DFT results

Crystal; Space group; Case; Theory; Cell volume per atom [Å³/atom]; expt.
nickel digermanide (NiGe2); P-3m1; -; GGA-PBE; 15.6; -
Al2 Ga1 In1 Se6; Cm; +2.4% biaxial strain in the (001) plane; r²SCAN; 29.5; -
Zn2SSe; P3m1; +1.6% biaxial strain in the (0001) plane; r²SCAN; 21.6; -
niobium dioxide (NbO2); I41/amd; at 6 GPa; GGA-PBEsol; 11.2; NbO2 (I41/a) at ambient pressure: volume 11.69 Å³/atom (diffraction)
Co5Ag6Cu; P3m1; -1.2% biaxial strain in the (10-10) plane; MACE-MPA-0 (machine-learned potential); 14.6; -
hexagonal lanthanum oxide; P-3m1; -3% biaxial strain in the (0001) plane; PET-OMat-S+D3(BJ) (machine-learned potential); 15.9; unstrained La2O3 (Ia-3): volume 18.62 Å³/atom (diffraction)
HfZrS4; P-4m2; -; PET-MAD-S 1.6+D3(BJ) (machine-learned potential); 20.6; -
Ga3AlN4; Cm; -; PBE+D3(BJ); 11.4; -